With r²SCAN, we obtain for the (001) surface of SbP5 [P21/m] (10.8 Å film) a γ_surf of 0.37 J m-2.
Calculations on an Ir substitutional on Ge (Ir_Ge) in half-Heusler GePtTi (1 of 8 replaced) with r²SCAN (remark: doubtful) yield a cell spin magnetic moment of 1 μ_B and a max. atomic spin moment m_s of 0.560 μ_B.
With r²SCAN, we obtain for Ag3In6Sr2 [P-62m] a volume per atom of 26.3 Å3/atom.
Calculations on the (10-10) facet of MgO6Sc2Sn [P-3m1] (slab thickness = 8.7 Å) with HSEsol yield a theoretical minimum vertical band gap of 2.953 eV.
With PBEsol+DMFT, we obtain for double perovskite La2NaO6Ru (remark: not the ground state) a largest long-lived d-shell local moment in the paramagnetic state of 2.363 μ_B and a maximum equal-time d-shell moment of 2.679 μ_B.
With r²SCAN, we obtain for the (100) facet of ordered Mg0.4Cd0.6Se0.4Te0.6 [Imm2] (slab thickness = 4.5 Å) an E_vac − E_CBM of 3.44 eV.
Calculations on Br substituting for S in Pt2AgS4 [I41/amd] (1 in 16) with PET-OMAD-S (machine-learned potential) yield a ΔE_sub of 1.00 eV.
Calculations on AgCl3Mg [P21/m] with GGA-PBEsol yield a lattice parameter a of 7.062 Å, a unit cell dimension b of 3.712 Å and a unit cell dimension c of 8.919 Å.
With r²SCAN, we obtain for ordered Ta0.5Nb0.5W0.5Mo0.5 [Cmm2] a lattice parameter a of 3.220 Å, a unit cell dimension b of 4.606 Å and a unit cell dimension c of 9.017 Å.
With GGA-PBEsol, we obtain for CsNiCl3-type rubidium cobalt trichloride a D(E) averaged from about 0.2 eV below to about 0.2 eV above E_F of 0.861 states/eV per atom, an electron spin polarization in an energy window around E_F of -94.96 % and a max. atomic spin moment m_s of 2.456 μ_B. Experimentally, it has an ordered moment of 3.19 μB (for Co, 1.5 K, neutron powder diffraction).
Calculations on Al2LaY [P4/mmm] with MS1 (remark: doubtful: it includes the strain energy of another functional's geometry) yield an E_form of -0.41 eV/atom.
Calculations on the (001) facet of Al2O7V2 [C2/c] (slab thickness = 14.5 Å) with r²SCAN+D3(BJ)-ATM yield a max. atomic spin moment m_s of 0.935 μ_B.
With HSE, we obtain for the (100) surface of Pd2Si [P4/nmm] (9.3 Å film) a work function φ of 4.69 eV. In experiments on Pd2Si (P-62m), the work function is 5.1 eV.
Calculations on a Mg substitutional on Ag (Mg_Ag) in AgCaSi2Zn [I-4m2] (1 of 5 replaced) with PET-OMat-S (machine-learned potential) yield a ΔE_sub of 0.09 eV.
Calculations on a two-dimensional crystal of As2Se3 (diarsenic triselenide) with mBEEF yield a theoretical largest energy gap near the Fermi level of 0.968 eV and a theoretical highest occupied to lowest unoccupied eigenvalue gap of 0.968 eV.
Calculations on neutral Kr in an interstitial position (Kr_i) in ZnMoO4 (zinc molybdenum oxide) [C2/m] (24-site supercell, all Δμ = 0 relative to the elemental phases) with HSE yield a defect formation enthalpy ΔH_f of 2.98 eV.
Calculations on the (110) facet of PdZn5 [Amm2] (slab thickness = 3.5 Å) with HSE (remark: doubtful: it includes the strain energy of another functional's geometry) yield a γ_surf of 0.94 J m-2.
Calculations on a neutral O vacancy in Ca6Sn2O [Fm-3m] (36-atom cell, from the pure elements) with r²SCAN+D3(BJ) yield a defect formation enthalpy ΔH_f of 7.11 eV.
Calculations on CdPb2STe2 [P-3m1] with HSE yield a theoretical energy gap of 0.74 eV.
Calculations on the (11-20) facet of CaY3 [P-6m2] (slab thickness = 3.6 Å) with HISS (remark: doubtful: the cells may differ in a second way, such as a distortion that only some of them made, so their differences needn't come from the stated change) yield a work function φ of 2.72 eV.
Calculations on Al4Ir8Mo2NbW [I4/mmm] with PET-MAD-S 1.6 (machine-learned potential) yield a volume per atom of 14.3 Å3/atom.
With PET-OMat-S (machine-learned potential), we obtain for the (010) facet of CHf4N5Zr2 [C2/m] (slab thickness = 14.5 Å) a γ_surf of 2.30 J m-2.
With r²SCAN, we obtain for N substituting for S (site 2 of 2) in La8As3PS4 [R-3m] (1 in 8) a ΔE_sub of 2.75 eV.
With WC, we obtain for the neutral Au vacancy (V_Au) (8-fold site) in Au3BiSr4 [I4/mmm] (simulation box of 32 atoms) a D(E) averaged from about 0.4 eV below to about 0.4 eV above E_F of 0.530 states/eV per atom.
With rVV10, we obtain for an As substitutional on S (As_S) (site 1 of 8) in Hf2NbS8Zr [P3m1] (1 of 24 replaced) a D(E) averaged from about 0.4 eV below to about 0.4 eV above E_F of 0.324 states/eV per atom.
With vdW-DF-cx, we obtain for a (110) film of FePd2Zn (about 8 Å thick, with In for the outermost Zn) a max. atomic spin moment m_s of 3.176 μ_B.
Calculations on a Se substitutional on N (Se_N) (site 2 of 2) in orthorhombic magnesium silicon nitride (doped with 12.5% selenium) with HSE yield a theoretical largest energy gap near the Fermi level of 2.065 eV, a theoretical highest occupied to lowest unoccupied eigenvalue gap of 1.097 eV, a cell spin magnetic moment of 1 μ_B and a max. atomic spin moment m_s of 0.078 μ_B. Experiment gives undoped MgSiN2 (Pna21) a band gap of 5.6 eV (X-ray emission and absorption).
With HSE06+D3, we obtain for a two-dimensional crystal of MgTe (magnesium telluride) [R-3m] (2-layer-thick film) a theoretical minimum vertical band gap of 3.634 eV. When bulk MgTe (F-43m) is measured, the band gap is 3.5 eV (quoted in the Experimental column of Table 1).
Calculations on Sc substituting for Ti (next to 1 Ge, 6 Ni and 4 Si) in Ti4Ni4GeSi3 [Pm] (25% Sc) with revTPSS yield a D(E) averaged from about 0.4 eV below to about 0.4 eV above E_F of 0.627 states/eV per atom.
Calculations on a Li substitutional on Cu (Li_Cu) in Al9Cu2Pt4 [P-1] (1 of 4 replaced) with r²SCAN+rVV10 yield a ΔE_sub of 0.69 eV.
Calculations on the (100) facet of ordered AgAlS0.5Se1.5 [C2] (slab thickness = 5.4 Å) with SCAN yield a VBM depth below vacuum of 6.36 eV.
With HSE, we obtain for BaO6RuSrTi [F-43m] a volume per atom of 12.2 Å3/atom.